Crystal & Space group & System & Theory & Remark & Calculated band gap [eV] & observed \\
\hline
PdNiSn & - & (010) film, about 9 Å thick (on the ordered crystal's own axes) & GAM & - & 0.00 & - \\
BaSrCu2Si2 & P-3m1 & - & DFT (LDA) & - & 0.00 & - \\
Pt$_{8}$Te & I4/mmm & - & DFT-HSE06 & - & 0.00 & - \\
Mo3SSe4Te & Cm & - & r²SCAN+D3(BJ) & - & 0.97 & - \\
GaAl$_{5}$AuLa & P4mm & - & DFT-PBEsol & - & 0.00 & - \\
CuAcF$_{6}$ & R$\bar{3}$m & - & DFT-HSE06 & - & 3.50 & - \\
Zn$_{2}$AuLa$_{8}$ & C2/m & (110) facet, 10.0 Å film & DFT-PBEsol & - & 0.00 & - \\
Ga$_{5}$Al$_{3}$P$_{4}$As$_{4}$ & P$\bar{1}$ & - & DFT-HSE06 & - & 0.00 & - \\
Al$_{4}$InP$_{2}$As$_{3}$ & Cm & (010) facet, 4.0 Å film & DFT-r2SCAN & - & 2.35 & - \\
ZnV2O6 & Amm2 & (110) surface, 5.6 Å film & OFR2 & - & 2.01 & bulk ZnV2O6 (C2/m): band gap 2.09 eV (powder, diffuse reflectance) \\
TiSi2-type Al$_{2}$Ru & - & (100) facet, 3.5 Å film & HSE12 & - & 0.00 & bulk Al2Ru (Fddd): band gap 0.3 eV (polycrystal, 95% dense, Arrhenius fit of resistivity above 500 K) \\
CrTa$_{3}$ & P4/mmm & (110) facet, 8.9 Å film & MS0 & - & 0.00 & - \\
AlNi$_{5}$Se$_{2}$ & I4/mmm & - & mBEEF & - & 0.00 & - \\
BiLuO$_{4}$ & P2/c & - & DFT-r2SCAN & - & 0.85 & - \\
BaO$_{4}$ & C2/c & (100) facet, 4.9 Å film & DFT-PBEsol & - & 0.00 & - \\
TiCs$_{2}$F$_{4}$Cl$_{2}$ & C2/m & - & DFT (LDA) & - & 3.27 & - \\
AlAuTa$_{2}$ & P4mm & (110) facet, 6.0 Å film & DFT-r2SCAN & - & 0.00 & - \\
Zn$_{4}$AgCu$_{2}$ & C2/m & - & SG4 & - & 0.00 & - \\
InHgTlBr$_{6}$ & P312 & - & DD-RSH-CAM & - & 3.76 & - \\
AgBr$_{3}$ & R$\bar{3}$m & (10$\bar{1}$0) facet, 12.1 Å film & DFT-HSE06 & - & 1.03 & - \\
kotulskite (PdTe) & P63/mmc & (11-20) surface, 6.2 Å film & vdW-DF3-opt1 & - & 0.00 & bulk PdTe (NiAs type, P63/mmc): band gap 0 eV (a metal, no gap) \\
Sc$_{2}$O & I4$_{1}$/amd & (110) facet, 10.8 Å film & vdW-DF-cx & - & 0.00 & - \\
PbGeI$_{4}$ & C2/m & 2D sheet, 2 layers & DFT-HSE06 & - & 2.89 & - \\
Sr$_{2}$KCsSTe$_{2}$ & Cm & - & DD-r²SCANH & - & 3.46 & - \\
Zn$_{2}$YbAs$_{2}$ & P$\bar{3}$m1 & (11$\bar{2}$0) facet, 6.2 Å film & HISS & - & 1.12 & - \\
Al$_{2}$ScYN$_{4}$ & R3m & (11$\bar{2}$0) facet, 6.2 Å film & DFT-r2SCAN & - & 1.86 & - \\
PbMgCs$_{2}$As$_{2}$ & P$\bar{4}$m2 & - & DFT-HSE06 & - & 0.00 & - \\
ordered Cd$_{0.2}$Hg$_{0.8}$S & Cm & (010) facet, 8.3 Å film & DFT (LDA) & - & 0.81 & - \\
Co$_{2}$Sr$_{3}$O$_{4}$Cl$_{2}$ & - & (101) slab, about 8 Å thick, with Mn for the outermost Co & PBEsol+DMFT & - & 2.17 & - \\
Na$_{2}$FrSbS$_{4}$ & I$\bar{4}$2m & - & DFT-PBEsol & - & 2.21 & - \\
InNi$_{2}$Co$_{2}$Sb & P$\bar{6}$m2 & (11$\bar{2}$0) facet, 6.4 Å film & DFT-HSE06 & not the ground state & 0.00 & - \\
Pb$_{4}$O$_{2}$SBr$_{2}$ & C2/m & (010) facet, 6.1 Å film & DFT-HSE06 & - & 2.26 & - \\